Simulation summary

crystal & symmetry & case & theory & remark & result & observed \\
\hline
MnNiAl2 & P4/mmm & - & GAM & - & density of states within about 0.2 eV of the Fermi level 0.470 states/eV per atom; mean Fermi velocity 4.642 10⁵ m/s; spin polarisation near the Fermi level -13.96 %; largest spin moment on one atom 3.268 μB & - \\
C12H16Cl2AuN4O8 & P-1 & - & HSE06+D3(BJ) & - & calculated band gap 0.00 eV & - \\
HgB$_2$C$_8$N$_8$ & P$\bar{3}$m1, trigonal & at 1.5 GPa & DFT (LDA) & doubtful & hole mass (harmonic mean over directions) 5.233 m_e & - \\
Rb3NbSeTe3 & R3m & - & PBEsol+DMFT & - & largest lasting moment of a d shell in the paramagnet 0.046 μB; largest instantaneous moment of a d shell 1.695 μB & - \\
Ag$_2$MgGeSe$_4$ & I$\bar{4}$2m, tetragonal & - & DFT (r2SCAN) & - & density 5.049 g/cm³; mean distance to the nearest neighbour 2.475 Å; lattice constant a 5.820 Å; lattice constant c 12.21 Å; mean distance from the Ag site to its 4 nearest neighbours 2.634 Å & - \\
CdCu$_2$SiSSe$_3$ & Cm, monoclinic & - & DFT-PBEsol & - & mean electron effective mass 0.09 electron masses & - \\
h-BN & P6$_3$/mmc, hexagonal & - & DFT (LDA) & - & volume 8.8 Å³ per atom & volume 9.04 Å³/atom (diffraction) \\
zirconium molybdenum germanide Zr$_2$MoGe$_2$ & P4/mbm, tetragonal & - & SG4 & - & density of states within about 0.2 eV of the Fermi level 0.330 states/eV per atom & - \\